{"compound": "Lu2TiO5", "space_group": "C2/m", "method": "DFT (r2SCAN)", "computed band gap [eV]": 3.1}
{"compound": "NpF3", "space_group": "P63/mmc", "method": "DFT (r2SCAN)", "largest atomic moment [μB]": 3.50, "magnetisation [T]": 0.87, "lead of parallel spins over the best other order [meV per magnetic atom]": 1}
{"compound": "monoclinic Ba2NdFeO5", "space_group": "P2_1/c", "method": "r2SCAN+U", "remark": "the crystal is unstable", "energy to give off O2 [eV per molecule]": 6.44}
{"compound": "RbF2", "space_group": "Pa-3", "method": "DFT (r2SCAN)", "density [g/cm³]": 3.00, "energy above competing phases [meV/atom]": 72, "cohesive energy [eV/atom]": 2.80}
{"compound": "trigonal Li3Y2As2P", "space_group": "P-3m1", "method": "r2SCAN+rVV10", "density [g/cm³]": 4.16, "energy above competing phases [meV/atom]": 134, "cohesive energy [eV/atom]": 4.11}
{"compound": "tetragonal PrNi2Si2", "space_group": "I4/mmm", "method": "DFT (PBE)", "remark": "4f moments left out", "net moment [μB per atom]": 0.0}
{"compound": "tetragonal TlLaOSe", "space_group": "P4/nmm", "method": "DFT (r2SCAN)", "net moment [μB per atom]": 0.0}
{"compound": "BeI2", "space_group": "I-42d", "system": "no spin", "method": "r2SCAN+rVV10", "density [g/cm³]": 4.54, "cohesive energy [eV/atom]": 2.91, "measured": "BeI2 (phase not stated): density 4.325 g/cm³, cohesive energy 179.9 kcal/mol"}
{"compound": "full-Heusler Ni2HfSn", "space_group": "Fm-3m", "method": "DFT (r2SCAN)", "energy of formation [eV per atom]": -0.5}
{"compound": "trigonal CdB2O3F2", "space_group": "P31m", "method": "r2SCAN+D4", "density [g/cm³]": 4.99, "energy above competing phases [meV/atom]": 51}
{"compound": "rhombohedral Cd3AlSbTe3", "space_group": "R3m", "method": "r2SCAN+D3", "volume [Å³ per atom]": 33}
{"compound": "Tl2PbZrSe4", "space_group": "C2/c", "method": "r2SCAN+rVV10", "bulk modulus [GPa]": 44}
{"compound": "monoclinic WMoO6", "space_group": "Pc", "method": "r2SCAN+U", "volume [Å³ per atom]": 13}
{"compound": "tetragonal Cs4Rb3Ni2F11", "space_group": "I4/mmm", "method": "DFT (r2SCAN)", "largest atomic moment [μB]": 1.69, "magnetisation [T]": 0.00, "lead of parallel spins over the best other order [meV per magnetic atom]": -77}
{"compound": "TmMgPt2", "space_group": "Fm-3m", "method": "DFT (PBE)", "shear modulus [GPa]": 27.1, "Young's modulus [GPa]": 75}
{"compound": "tetragonal NaTl2LuF6", "space_group": "I4/m", "method": "hybrid DFT (HSE06)", "energy of formation [eV per atom]": -3.0}
{"compound": "tetragonal V2NiBeSi2", "space_group": "P-4m2", "method": "r2SCAN+rVV10", "energy of formation [eV per atom]": -0.5}
{"compound": "tetragonal Ra2LaTaO6", "space_group": "I4/m", "method": "hybrid DFT (HSE06)", "computed least direct gap [eV]": 5.06, "density [g/cm³]": 8.67}
{"compound": "rhombohedral La2Bi4Te7F4", "space_group": "R-3m", "method": "r2SCAN+rVV10", "volume [Å³ per atom]": 28}
{"compound": "cubic K2HgNiF6", "space_group": "Fm-3m", "method": "DFT (r2SCAN)", "net moment [μB per atom]": 0.0}
{"compound": "tetragonal Li2CuAlP2", "space_group": "I-42d", "method": "hybrid DFT (HSE06)", "computed band gap [eV]": 1.5}
{"compound": "orthorhombic NaVO3 (sodium trioxovanadate(V))", "space_group": "Pnma", "method": "DFT (PBE)", "volume [Å³ per atom]": 15, "measured": "volume 13.85 Å³/atom (diffraction)"}
{"compound": "hexagonal TaPtSi", "space_group": "P-62m", "method": "DFT (PBE)", "energy of formation [eV per atom]": -0.7}
{"compound": "cubic silver orthophosphate", "method": "DFT (r2SCAN)", "density [g/cm³]": 6.38, "cohesive energy [eV/atom]": 4.14, "measured": "density 6.37 g/cm³"}
{"compound": "rhombohedral LiCu3Se3", "space_group": "R-3m", "method": "DFT (r2SCAN)", "density [g/cm³]": 5.64, "energy above competing phases [meV/atom]": 15, "cohesive energy [eV/atom]": 3.42, "states at Fermi level [per eV per atom]": 0.42}
{"compound": "LaPt2Sn", "space_group": "P63/mmc", "method": "DFT (PBE)", "density [g/cm³]": 11.99, "energy above competing phases [meV/atom]": 40, "cohesive energy [eV/atom]": 5.55, "states at Fermi level [per eV per atom]": 0.54}
{"compound": "orthorhombic MoBr2Cl", "space_group": "Fddd", "method": "a study of an altermagnet's splitting in HSE06 (with r2SCAN+U+rVV10's k-mesh correction)", "mean altermagnetic splitting in HSE06 [eV]": 0.032}
{"compound": "BaBi2O4", "space_group": "C2/m", "method": "r2SCAN+rVV10", "density [g/cm³]": 7.80, "energy above competing phases [meV/atom]": -11, "cohesive energy [eV/atom]": 4.55}
{"compound": "cubic RbTlSr2F6", "space_group": "Fm-3m", "method": "r2SCAN0", "net moment [μB per atom]": 0.0}
{"compound": "triclinic CH4O3Se", "space_group": "P-1", "method": "r2SCAN+rVV10", "net moment [μB per atom]": 0.0}
{"compound": "MgAs4", "space_group": "P41212", "method": "diffusion Monte Carlo on cohesion (with LDA's fixed nodes)", "cohesive energy by diffusion Monte Carlo [eV per atom]": 2.98}
{"compound": "triclinic Li5Fe3Si2O10", "space_group": "P-1", "method": "r2SCAN+U", "volume [Å³ per atom]": 8}